Simulation summary

As measured, unstrained MgSiAs2 (I-42d) has an optical gap of 1.83 eV (at an unstated temperature). DD-RSH-CAM predicts that chalcopyrite MgSiAs2 (I-42d) (+5.4% shear strain between [001] and [100]) has a theoretical minimum direct band gap of 1.712 eV.

TM predicts that ordered Sn0.4375Ge0.5625 (P3m1) has a theoretical bandgap energy of 0.00 eV.

DFT (r2SCAN) predicts that ordered PbSbO2Br0.5Cl0.5 (Amm2) (uniaxially strained by -0.8% along [001]) has an E_strain of 0.163 meV/atom and a σ (uniaxial, tension positive) of -0.333 GPa.

DFT (r2SCAN) gives CdZn5S4Se2 (P3m1) (remark: without LO-TO splitting) a highest optical phonon frequency at Γ of 341 cm^-1.